| compound | symmetry | case | method | remark | result | experimental value |
|---|---|---|---|---|---|---|
| BaCu₂GeS₄ | #121 | - | r²SCAN | - | atomic volume 21.4 A^3/atom | BaCu2GeS4 (P31): volume 21.65 Å³/atom (diffraction) |
| FeOBr | Pca21 | - | r²SCAN+U+rVV10 | - | density ρ 3.86 g/cm3; energy above the lowest-energy combination of other phases 96 meV/atom | - |
| NaNH₂ | #82 | - | HSE06 | - | theoretical bandgap energy 3.10 eV | - |
| NaBF4 | I-4 | - | GGA-PBE | - | E_form -2.92 eV per atom | NaBF4 (Cmcm): formation enthalpy -1843.5 kJ/mol (298 K) |
| Nb₄I₉Cl₃ | #1 | - | r²SCAN+D4 | - | E_form -0.86 eV per atom | - |
| Pb₃ZrS₂ | #164 | - | r²SCAN | - | density ρ 7.83 g/cm3; energy above the lowest-energy combination of other phases 18 meV/atom; E_coh per atom 4.22 eV per atom; N(EF) 0.49 per eV per atom | - |
| NaYFe₂O₄ | #12 | - | r²SCAN+U | - | E_form -2.22 eV per atom | - |
| cryolite-type Na₃FeF₆ | - | - | r²SCAN+U | - | density ρ 3.21 g/cm3; energy above the lowest-energy combination of other phases -31 meV/atom | - |
| Ti₂BeAl₄Si | #123 | - | r²SCAN | - | E_form -0.32 eV per atom | - |
| ZnBe₄S₅ | #82 | - | r²SCAN | - | net spin moment 0.00 μB per atom | - |
| Ca₂PdI₂ | #164 | - | r²SCAN+rVV10 | - | density ρ 4.38 g/cm3; energy above the lowest-energy combination of other phases 166 meV/atom; E_coh per atom 3.55 eV per atom | - |
| TaBe₂C₂ | #164 | - | r²SCAN | - | incompressibility 263 GPa | - |
| NbS₂IBr | #2 | - | r²SCAN+rVV10 | - | E_form -0.89 eV per atom | - |
| Ni₃GeP₂ | #9 | spin-restricted | r²SCAN | - | atomic volume 12.7 A^3/atom | - |
| K4Hf3Sn2S10 | P-1 | - | r²SCAN+rVV10 | - | E_form -1.49 eV per atom | - |
| SiNHCl₇ | #1 | - | r²SCAN+rVV10 | - | theoretical minimum vertical gap between the valence and conduction bands 2.52 eV | - |
| Sc2Hf5O13 | P1 | - | r²SCAN | - | static εr 22.4 | - |
| Hf₄Ta₂V₇Mo₅ | #12 | - | GGA-PBE | - | net spin moment 0.00 μB per atom | - |
| LiAsF₆ | #148 | - | r²SCAN0 | - | atomic volume 11.4 A^3/atom | - |
| NpTe₂ | #129 | - | r²SCAN+rVV10 | - | incompressibility 59 GPa | - |
| KZnN | #139 | - | r²SCAN | - | atomic volume 22.4 A^3/atom | - |
| TbCoSi2 | Cmcm | - | GGA-PBE | - | incompressibility 126 GPa | - |
| Hf₂Se | #194 | - | r²SCAN | - | E_form -0.93 eV per atom | - |
| Pr₂Si | #166 | - | r²SCAN | 4f moments left out | largest local moment 0.19 μB; μ0M 0.18 T; spin polarization ratio at the Fermi energy (absolute value) 29 %; ferromagnetic stabilization energy relative to the lowest competing magnetic order 91.6 meV per magnetic atom | - |
| CsTl₂LaF₆ | #164 | - | DD-r²SCANH with spin-orbit coupling | - | energy by which the lowest direct gap exceeds the band gap with the DD-r2SCANH functional 0.18 eV | - |
| CuAl2-type Ta2Ni | I4/mcm | - | r²SCAN | - | atomic volume 15.4 A^3/atom | volume 15.55 Å³/atom (diffraction) |
| Ba₂SrMoO₆ | #225 | - | GGA-PBE | - | atomic volume 16.2 A^3/atom | - |
| CrTiO₃ | #161 | - | r²SCAN+rVV10 | - | ferromagnetic stabilization energy relative to the lowest competing magnetic order 68.7 meV per magnetic atom | - |
| CaPtO₂(OH)₂ | #43 | spin-restricted | r²SCAN+rVV10 | - | incompressibility 146 GPa | - |
| NbN | #189 | - | r²SCAN | - | net spin moment 0.00 μB per atom | - |
| CsTlHfO₃ | #63 | - | PBEsol, at 300 K with vibrations | - | PBEsol volume at 300 K including vibrational effects 22.04 A^3/atom | - |
| BaCaPt | #62 | - | r²SCAN | - | E_form -0.73 eV per atom | - |